Calculated properties

Crystal & Symmetry & System & Functional & Remark & Result & experiment \\
\hline
ZnIrCoHf & F$\bar{4}$3m & 193Ir Mössbauer parameters & DFT-r2SCAN & - & Ir Mössbauer ΔE$_{Q}$ -0.30 mm/s; principal EFG component V$_{zz}$ at the Ir site -1.94 ×10²¹ V/m²; EFG asymmetry parameter η at the Ir site 0.00 & - \\
CuNb2Se4S2 & C2/m & - & r²SCAN+rVV10 & - & volume 21.0 Å3/atom & - \\
CaSrNF & R3m & F-on-N antisite defect (F$_{\mathrm{N}}$), at the allowed chemical potentials that minimize its formation energy & r²SCAN with HSE06 band edges & - & formation energy (E$_{F}$ = E$_{g}$/2) 0.16 eV & - \\
IrNi$_{3}$Cr & P2$_{1}$/m & 193Ir Mössbauer parameters & DFT-r2SCAN & - & Ir Mössbauer ΔE$_{Q}$ 0.37 mm/s; principal EFG component V$_{zz}$ at the Ir site 2.36 ×10²¹ V/m²; EFG asymmetry parameter η at the Ir site 0.27 & - \\
MgFeRuP2 & I-4m2 & - & r²SCAN+SOC & - & Fe orbital magnetic moment (spin quantization axis along [103]) 0.013 Bohr magnetons; m$_{orb}$(Fe) for M ∥ b 0.045 Bohr magnetons & - \\
CoLa$_{2}$Sr & R3m & - & DFT-r2SCAN & - & principal EFG component V$_{zz}$ at the Sr site 1.04 ×10²¹ V/m²; EFG asymmetry parameter η at the Sr site 0.00; Sr quadrupolar coupling constant C$_{Q}$ (absolute value) 7.70 MHz; position of the highest-frequency peak in the strontium NQR spectrum 1.28 MHz; principal EFG component V$_{zz}$ at the Co site -0.99 ×10²¹ V/m²; EFG asymmetry parameter η at the Co site 0.00 & - \\
MgYSb$_{2}$ & P4/nmm & - & r²SCAN+rVV10 & - & theoretical E$_{g}$^SOC 0.00 eV & - \\
β-copper(I) gallium oxide & - & - & GW (G0W0@r²SCAN) & - & theoretical band gap 1.20 eV & optical gap 1.47 eV (at an unstated temperature, by diffuse reflectance, on a powder) \\
CaIr3Ga2 & P6/mmm & - & DFT-r2SCAN & - & Ir quadrupolar coupling constant C$_{Q}$ (absolute value) 322 MHz; position of the highest-frequency peak in the iridium NQR spectrum 164 MHz & - \\
GaZrFe$_{2}$ & Pmma & - & r²SCAN+SOC & - & anisotropy constant K 0.60 MJ/m³; anisotropy energy E$_{ani}$ 0.11 meV per magnetic atom & - \\
PtIrTi$_{6}$ & Pm$\bar{3}$ & 193Ir Mössbauer parameters & DFT-r2SCAN & - & Ir Mössbauer ΔE$_{Q}$ 0.08 mm/s; principal EFG component V$_{zz}$ at the Ir site 0.43 ×10²¹ V/m²; EFG asymmetry parameter η at the Ir site 0.95 & - \\
InCo$_{2}$Ti$_{3}$ & P4/mmm & - & r²SCAN+SOC & - & anisotropy constant K -0.16 MJ/m³; anisotropy energy E$_{ani}$ -0.046 meV per magnetic atom & - \\
FeLa & R$\bar{3}$m & - & r²SCAN+rVV10 & - & shear modulus G 10.3 GPa; E 27.2 GPa; A^U 2.4 & - \\
NaZnAs & P4/nmm & electrons & HSE06+SOC & - & peak thermoelectric power factor per relaxation time at 300 K 8.0 ×10¹⁰ W/(m K² s); peak thermoelectric power factor per relaxation time at 600 K 36 ×10¹⁰ W/(m K² s); peak thermoelectric power factor per relaxation time at 900 K 83 ×10¹⁰ W/(m K² s) & - \\
PtPdNb$_{2}$ & Cmmm & - & DFT-r2SCAN & - & principal EFG component V$_{zz}$ at the Pt site -9.69 ×10²¹ V/m²; EFG asymmetry parameter η at the Pt site 0.33 & - \\
K6Br5 & C2/m & - & DFT-HSE06 & - & theoretical minimum vertical gap between the valence and conduction bands 0.98 eV & - \\
Mg6CrVO8 & P4/mmm & - & r²SCAN+U & - & principal EFG component V$_{zz}$ at the V site -0.15 ×10²¹ V/m²; V quadrupolar coupling constant C$_{Q}$ (absolute value) 0.186 MHz; position of the highest-frequency peak in the vanadium NQR spectrum 0.040 MHz & - \\
Au$_{3}$Ag$_{2}$Sr & P6/mmm & 197Au Mössbauer parameters & DFT-r2SCAN & - & Au Mössbauer ΔE$_{Q}$ -2.42 mm/s; principal EFG component V$_{zz}$ at the Au site -20.8 ×10²¹ V/m²; EFG asymmetry parameter η at the Au site 0.78 & - \\
InIr$_{2}$Ba$_{2}$ & C2/c & - & DFT-r2SCAN & - & Ir quadrupolar coupling constant C$_{Q}$ (absolute value) 208 MHz; position of the highest-frequency peak in the iridium NQR spectrum 111 MHz & - \\
Au$_{2}$Pd$_{2}$Ba$_{3}$Ge$_{4}$ & Immm & 197Au Mössbauer parameters & DFT-r2SCAN & - & Au Mössbauer ΔE$_{Q}$ 4.30 mm/s; principal EFG component V$_{zz}$ at the Au site 40.3 ×10²¹ V/m²; EFG asymmetry parameter η at the Au site 0.19 & - \\
ZnMn3O10 & P-1 & - & r²SCAN+U+rVV10 & - & magnetic moment per atom 0.00 μ_B/atom & - \\
AuY$_{7}$S$_{5}$ & Cmcm & - & DFT-r2SCAN & - & principal EFG component V$_{zz}$ at the Au site -19.9 ×10²¹ V/m²; EFG asymmetry parameter η at the Au site 0.82; Au quadrupolar coupling constant C$_{Q}$ (absolute value) 263 MHz; position of the highest-frequency peak in the gold NQR spectrum 145 MHz & - \\
amorphous LaAlO$_{3}$ & - & interstitial Cl atom (Cl$_{\mathrm{i}}$) & DFT-HSE06 & this method failed its lab check; a learned potential made the glass & site-to-site standard deviation of the ε(0/-1) transition level relative to the valence band maximum 0.34 eV & - \\
stannite CZGeS & - & Ge-on-Zn antisite defect (Ge$_{\mathrm{Zn}}$) & DFT-HSE06 & further charges may be stable & charge-state transition level (2+/+) referenced to the VBM 0.32 eV; charge-state transition level (2+/+) under the CBM 1.32 eV; charge-state transition level (+/0) referenced to the VBM 0.43 eV; charge-state transition level (+/0) under the CBM 1.21 eV & - \\
Cr$_{2}$LiO$_{4}$ & Fd$\bar{3}$m & - & DFT-HSE06 & - & largest unsigned sphere-projected magnetic moment among chromium sites 2.55 Bohr magnetons & - \\
calcium nickel nitride & P4$_{2}$/mmc & - & DFT-HSE06 & - & theoretical minimum vertical gap between the valence and conduction bands 0.69 eV & - \\
Cu2ZnSnS4 & I-4 & - & GW (G0W0@r²SCAN) & - & theoretical band gap 1.19 eV & - \\
Ti$_{3}$Ca$_{2}$O$_{8}$ & C2/m & Ti-site Nb (Nb$_{\mathrm{Ti}}$), Wyckoff position 4h (0, 0.27, 0.5) & r²SCAN with HSE06 band edges & further charges may be stable & charge-state transition level (+/0) under the CBM 0.71 eV & - \\
FeAuI4 & I-4 & - & r²SCAN+SOC & - & orbital moment of I for c-axis magnetisation 0.022 Bohr magnetons; orbital magnetic moment of iodine with spins along the a axis 0.022 Bohr magnetons & - \\
beta-Ga2O3 & C2/m & Ge on Ga's site next to a vacancy of O & DFT-HSE06 & - & binding energy of the complex for Ge$_{\mathrm{Ga}}^{+}$ + Va$_{\mathrm{O}}^{0}$ -> (Ge$_{\mathrm{Ga}}$–Va$_{\mathrm{O}}$)$^{+}$ (energy cost of separating the pair) 0.42 eV & - \\
MgTe$_{2}$O$_{5}$ & Pbcn & Te-site Sb (Sb$_{\mathrm{Te}}$) & DD-RSH-CAM & further charges may be stable & charge-state transition level (0/-) referenced to the VBM 1.10 eV; charge-state transition level (0/-) under the CBM 3.16 eV & - \\
SrRuOsP2 & I-4m2 & 189Os Mössbauer spectrum & DFT-r2SCAN & - & e²qQ for Os 15.84 mm/s; principal EFG component V$_{zz}$ at the Os site 22.2 ×10²¹ V/m²; EFG asymmetry parameter η at the Os site 0.00 & - \\